PET-OMAD-S (machine-learned potential) run on ZnGa3AsTe4 (space group P1, triclinic) finished: bulk modulus B = 37 GPa
r²SCAN+D3(BJ) run on C8H9N3O2Se2 (space group P-1, triclinic) finished: bulk modulus B = 14 GPa
MACE-MPA-0 (machine-learned potential) run on GdPdGa (space group P-62m) finished: bulk modulus B = 84 GPa
MACE-MPA-0 (machine-learned potential) run on Ti3Mn8Al (space group P3m1, trigonal) finished: bulk modulus B = 176 GPa
Stillinger-Weber (force field) run on Hg3ZnS2Te2 (space group P3m1, trigonal) finished: bulk modulus B = 55 GPa
PET-OMat-S (machine-learned potential) run on MgTa2O6 (space group Cmmm) finished: bulk modulus B = 176 GPa; vs measured: MgTa2O6 (P42/mnm): bulk modulus = 205.8 GPa (powder, high-pressure synchrotron X-ray diffraction)
r²SCAN+D3(BJ) run on Hf2VTe6 (space group C2/m) finished: bulk modulus B = 26 GPa
PET-MAD-S 1.6 (machine-learned potential) run on HgMg4S3Se2 (space group Imm2) finished: bulk modulus B = 53 GPa
PET-OMat-S (machine-learned potential) run on ZrMnCoSn (space group F-43m) finished: bulk modulus B = 148 GPa
HSEsol run on Ba2SrInO (space group P4/mmm, tetragonal) finished: bulk modulus B = 38 GPa
DFT (r2SCAN) run on Pt3Ag5 (space group Cmmm, orthorhombic) finished: bulk modulus B = 151 GPa
MACE-MPA-0 (machine-learned potential) run on Ti4Mn3Fe (space group I4/mmm, tetragonal), ordered, space group I4/mmm, 50% unlike pairs finished: bulk modulus B = 179 GPa
GAM run on CdSnTe2 (space group P4/mmm, tetragonal), using the PbSnTe2 cell parameters finished: bulk modulus B = 19 GPa
DFT (PBEsol) run on YTaO4 (space group Cmc21) finished: bulk modulus B = 108 GPa
EAM (force field) run on Co4AgNiAl2 (space group Cmmm, orthorhombic) finished: bulk modulus B = 112 GPa
BEEF-vdW run on WZnAl2 (space group I-4m2, tetragonal) finished: bulk modulus B = 147 GPa
PET-OMat-S+D3(BJ) (machine-learned potential) run on Mg2SiGeP2As2 (space group P1, triclinic), ordered, space group P1, 58% unlike pairs finished: bulk modulus B = 65 GPa
MACE-MPA-0 (machine-learned potential) run on Sc4IrCoNi2 (space group R-3m, rhombohedral) finished: bulk modulus B = 127 GPa
hybrid DFT (HSE06) run on NaMg5 (space group P6/mmm, hexagonal), using the SrMg5 cell parameters finished: bulk modulus B = 23 GPa
DFT (r2SCAN) run on Cr2NiZn (space group P4/mmm, tetragonal) finished: bulk modulus B = 122 GPa
SevenNet-l3i5 (machine-learned potential) run on potassium magnesium chloride (KMgCl3) (space group Pm-3m, cubic) finished: bulk modulus B = 31 GPa
MACE-MPA-0 (machine-learned potential) run on MnFe4Pt2Ni (space group P2/m, monoclinic), ordered, space group P2/m finished: bulk modulus B = 168 GPa
PET-OMat-S (machine-learned potential) run on Mg3Al2P4 (space group C2/c) finished: bulk modulus B = 50 GPa
PET-OMat-S (machine-learned potential) run on Sn3STe2 (space group Cm, monoclinic) finished: bulk modulus B = 29 GPa